Simulation summary

Crystal & Symmetry & System & Method & Remark & Result & observed \\
\hline
L10 NiFe & P4/mmm, tetragonal & +3% uniaxial deformation along [100] & LDA & not the ground state & theoretical band gap 0.00 eV & - \\
Sc$_{5}$Co & C2/m, monoclinic & - & vdW-DF & doubtful: it includes the strain energy of another functional's geometry & formation energy -0.12 eV per atom & - \\
LaCoGe & P4/nmm, tetragonal & (001) plane strained biaxially by -1.5% & r²SCAN & doubtful: it relaxed to a cell whose proportions differ from the given one's by over 8% & volume 20.8 Å³ per atom & unstrained LaCoGe (P4/nmm): volume = 20.60 Å³/atom (diffraction) \\
Ba$_{2}$Y$_{2}$Sn$_{2}$O & I4/mmm, tetragonal & constrained to the Ba$_{2}$Y$_{2}$Ge$_{2}$O lattice & rMS-RPBEl & - & theoretical band gap 0.00 eV & - \\
Rb$_{3}$NiO$_{2}$ & P4$_{2}$/mnm, tetragonal & - & r²SCAN & - & volume 24.1 Å³ per atom & - \\
ordered Ga$_{0.5}$Al$_{0.5}$P$_{0.25}$Sb$_{0.75}$ & C2, monoclinic & - & GGA-PBEsol & - & hole mass (harmonic mean over directions) 0.149 m_e; shear modulus (Hill average) 33.53 GPa; Young's modulus (Hill average) 84.68 GPa; Poisson's ratio (Hill average) 0.263; Vickers hardness (empirical estimate) 5.063 GPa & - \\
fcc Ag & - & - & GGA-PBEsol & - & bulk modulus 119 GPa & bulk modulus = 100 GPa (fcc, commercial purity) \\
CoPt$_{6}$Ni$_{5}$ & Immm, orthorhombic & - & GGA-PBEsol & - & density of states within about 0.4 eV of the Fermi level 1.366 states/eV per atom; spin polarisation near the Fermi level -41.84 %; largest spin moment on one atom 2.042 μB & - \\
Sr$_{2}$PdLiAs$_{2}$ & P$\bar{6}$m2, hexagonal & +0.5% uniaxial deformation along [010] & PET-MAD-S 1.6 (machine-learned potential) & - & energy relative to the unstrained cell 0.107 meV/atom; uniaxial stress, positive in tension 0.337 GPa & - \\
Ca$_{3}$GeO$_{5}$ & I4/mcm, tetragonal & - & SevenNet-0 (machine-learned potential) & - & formation energy -2.58 eV per atom & - \\
TaRu2Co & Pmm2 & - & SevenNet-l3i5 (machine-learned potential) & - & volume 14.1 Å³ per atom & - \\
Kr & P6$_{3}$/mmc, hexagonal & - & r2SCAN+D3(BJ) & - & energy relative to the fcc structure 0.00 meV/atom & - \\